Computed values

Crystal, Space group, System, Functional, Remark, Result, observed
PbPdO2 (lead palladium oxide), "Imma, No. 74", -0.75% uniaxial strain along [001], PET-OMat-S (machine-learned potential), -, mean atomic volume 15.7 Å^3/atom, unstrained PbPdO2 (Imma): volume = 15.05 Å³/atom (diffraction)
Zr3Ag, Pm-3m, -1% biaxial strain in the (001) plane, EAM (force field), -, lowest zone-center optical phonon frequency (negative if imaginary) 118.1 1/cm, -
Cu4CdZnSn2S8, P-42m, +1% biaxial strain in the (001) plane, GGA-PBEsol, -, energy relative to the unstrained structure 0.892 meV per atom; average of the two in-plane principal stresses (tension taken as positive) 0.744 GPa, -
GdHgCd, P63/mmc, -, MACE-MPA-0 (machine-learned potential), -, G_Hill 30.59 GPa; Hill Young's modulus EH 77.53 GPa; C11 121.0 GPa; C12 47.75 GPa; C13 30.46 GPa; C33 67.66 GPa, -
TiTaSi2, P-6m2, "+2.4% uniaxial strain along [001], other dimensions held", GGA-PBEsol, -, nearest-neighbor distance averaged over all atoms 2.662 Å; minimum first-shell distance around Ti 2.650 Å; longest Ti–neighbour distance in the first coordination sphere 2.956 Å, -
ordered In0.5Ga0.5As0.5Sb0.5, "Pmm2, No. 25", on the lattice of InGaPSb, r2SCAN meta-GGA, -, nearest-neighbor distance averaged over all atoms 2.542 Å; average distance from the As site to its 4 nearest neighbors 2.545 Å, -
Hf2ZrSe6, "P-31m, No. 162", at 6 GPa, HSE06 hybrid DFT, doubtful: the gap is so narrow that the bands may be crossed or inverted, "calculated direct gap Eg,dir 1.482 eV", -
CoAl7, P2/m, +3% biaxial strain in the (001) plane, EAM (force field), -, energy relative to the unstrained structure 13.23 meV per atom; average of the two in-plane principal stresses (tension taken as positive) 3.976 GPa, -